Calculated properties

Task: estimate the HSE06@PBE result for silica (SiO2) in P6_222, No. 180 (biaxial ε∥ = +2%, (0001) plane).
Answer: calculated band gap 7.30 eV
Measurements on unstrained SiO2 (phase not stated) find a band gap of 9.0 eV (300 K).

Task: estimate the PET-OMAD-S (machine-learned potential) result for GaAlAsSb in P3m1.
Answer: min. optical phonon freq. at Γ (imag. as negative) 48.82 cm⁻¹

Q: What does PBE give for Na2Li2OSe in R3m, No. 160 (at a pressure of 12 GPa)?
A: The calculated minimum direct band gap is 2.313 eV.

Q: What does LDA give for BiAlO3 in I4/mcm?
A: The E_f is -2.27 eV/atom.

Task: estimate the r2SCAN result for B2 rubidium bromide (remark: without LO-TO splitting).
Answer: highest optical phonon frequency at Γ 78 cm⁻¹
Experimentally, RbBr (Fm-3m) has a highest zone-centre phonon of 88 cm⁻¹ (film, far-infrared transmission).

Task: estimate the PBEsol result for PdCo4 in I4/mmm, No. 139 (remark: doubtful).
Answer: length of lattice vector c 17.26 Å

Q: What does r2SCAN give for Zr3Nb3Ga2 in Pmm2, No. 25 (remark: doubtful: it includes the strain energy of another functional's geometry)?
A: The E_f is -0.23 eV/atom.

Q: What does PBE+D3(BJ) give for CsRbPb2F6 in P4/mmm?
A: The calculated band gap is 2.79 eV.

Q: What does PBEsol give for PTaO4 in Cmmm, No. 65 (in the unit cell of AsTaO4)?
A: The calculated band gap is 0.28 eV.

Q: What does PBE give for TlInAs2 in P4/mmm, No. 123?
A: The D(E) averaged from about 0.2 eV below to about 0.2 eV above EF is 0.406 states/eV per atom and the avg. Fermi velocity vF is 7.876 10⁵ m/s.

Q: What does PBEsol+D3(BJ)+SOC give for rock-salt indium arsenide (under uniaxial strain of +1.6% in the [110] direction)?
A: The D(E) averaged from about 0.2 eV below to about 0.2 eV above EF is 0.558 states/eV per atom and the avg. Fermi velocity vF is 8.265 10⁵ m/s.

Q: What does PBE0@PBE give for WMoO6 in Pm (+2% biaxial strain in the (001) plane, other dimensions held)?
A: The calculated band gap is 3.94 eV.

Q: What does LDA give for K2CdF2I2 in P4/mmm, No. 123 (remark: without LO-TO splitting)?
A: The highest optical phonon frequency at Γ is 370 cm⁻¹.

Task: estimate the PET-OMat-S (machine-learned potential) result for ZrCd2 in Fd-3m, No. 227.
Answer: mean atomic volume 21.7 Å³ per atom

Q: What does r2SCAN give for Ag5NiF8 in R-3m, No. 166?
A: The largest on-site spin moment is 1.820 μ_B.

Task: estimate the PBEsol result for CuInW2O8 in C2/c, No. 15 (biaxial ε∥ = -0.5%, (001) plane).
Answer: strain energy 0.449 meV atom⁻¹ and avg. in-plane stress (+ = tension) -0.999 GPa